First-principles data

1. Nb3Ag (space group P2/m, No. 10): PET-OMAD-S (machine-learned potential) atomic volume 17.3 Å3/atom
2. rock-salt TiN (space group Fm-3m): revPBE atomic volume 9.7 Å3/atom; vs measured: volume 9.51 Å³/atom (diffraction)
3. IrNiCu2 (space group Cm): SevenNet-0 (machine-learned potential) atomic volume 12.4 Å3/atom
4. ordered SrZr0.5Hf0.5O3 (space group Amm2, No. 38): DFT (PBEsol) atomic volume 14.0 Å3/atom
5. PbMgSSe (space group P3m1), at 2 GPa: vdW-DF2 atomic volume 31.4 Å3/atom
6. CoZnTe2 (space group R3m, No. 160): DFT (PBEsol) atomic volume 25.1 Å3/atom
7. RhCoAl2 (space group Fm-3m, No. 225): DFT (r2SCAN) atomic volume 12.4 Å3/atom
8. MnCoNi (space group P3m1): MACE-MPA-0 (machine-learned potential) atomic volume 11.4 Å3/atom
9. ordered In0.5Ga0.5P0.5Sb0.5 (space group Pmm2, No. 25): DFT-LDA atomic volume 26.2 Å3/atom
10. AlBNSb (space group Pmm2, No. 25): PBE+D3(BJ) atomic volume 14.3 Å3/atom
11. alpha-caesium lead iodide (space group Pm-3m, No. 221): DFT (PBE) atomic volume 52.1 Å3/atom; vs measured: CsPbI3 (Pnma): volume 47.46 Å³/atom (295 K, diffraction)
12. beta-tin(IV) nitride, P63 starting geometry: DFT (PBE) atomic volume 17.2 Å3/atom